Simulation summary

Q: What does r²SCAN+rVV10 give for PrClF2 (space group P-3m1)?
A: The atomic volume is 18 Å3/atom.

Task: estimate the DFT-r2SCAN result for silver titanium oxide (AgTi2O5) (space group Cmcm).
Answer: atomic volume 12 Å3/atom

Q: What does DFT-r2SCAN give for yttrium dialuminide (space group P6_3/mmc)?
A: The atomic volume is 20 Å3/atom.

Q: What does DFT-r2SCAN give for the Ni-In-Ga compound Ni2In2Ga (space group P-3m1)?
A: The atomic volume is 16 Å3/atom.

Q: What does DFT-r2SCAN give for zirconium bismuth nitride (Zr3Bi2N2) (space group P-3m1)?
A: The atomic volume is 19 Å3/atom.

Task: estimate the DFT-r2SCAN result for ordered Ta1.5Nb0.5Si (space group Cmmm).
Answer: atomic volume 16 Å3/atom

Q: What does DFT-r2SCAN give for Ru2NbO6 (space group Cmmm)?
A: The atomic volume is 11 Å3/atom.

Q: What does r²SCAN+rVV10 give for RbBa2PCl2 (space group P-3m1)?
A: The atomic volume is 35 Å3/atom.

Task: estimate the DFT-r2SCAN result for thallium ruthenium oxide (Tl2RuO6) (space group P4_2/mnm).
Answer: atomic volume 13 Å3/atom

Q: What does r²SCAN+rVV10 give for titanium gallium nitride (Ti2Ga3N) (space group P-3m1)?
A: The atomic volume is 14 Å3/atom.

Q: What does DFT-r2SCAN give for LiCoC4O4 (space group P-43m)?
A: The atomic volume is 17 Å3/atom.

Q: What does DFT-HSE06 give for Mg2SnO4 (space group Pnma)?
A: The atomic volume is 12 Å3/atom.

Q: What does DFT-r2SCAN give for chromium monoboride (space group Pnma)?
A: The atomic volume is 8 Å3/atom.
Experiment gives CrB (Cmcm) a volume of 8.50 Å³/atom (diffraction).

Q: What does DFT-r2SCAN give for Al4Si3O12 (space group I-42d)?
A: The atomic volume is 9 Å3/atom.

Q: What does r²SCAN+rVV10 give for tin niobium oxide (Sn2Nb2O7) (space group P1)?
A: The atomic volume is 14 Å3/atom.

Q: What does DFT-r2SCAN give for Ti2GeO6 (space group I4_1/amd)?
A: The atomic volume is 11 Å3/atom.